First-principles data

- cubic perovskite BaTiO3: PW91 theoretical smallest direct gap 1.949 eV [measured: band gap = 3.41 eV (thermal gap from high-temperature equilibrium conductivity (above 600 C), conductivity minimum vs PO2)]
- GaAl2N3 in P3m1, +1% biaxial strain in the (0001) plane, other dimensions held: PBE0@PBE theoretical smallest direct gap 4.847 eV [measured: GaAl2N3 (alloy, P63mc): band gap = 4.87 eV (film, optical transmittance and reflectance)]
- ScBN2 in No. 25: rev-vdW-DF2 energy of formation -0.91 eV per atom
- TaNb5C2N4 in No. 12, -0.8% (010) biaxial strain: DFT (r2SCAN) volume 10.8 Å³ per atom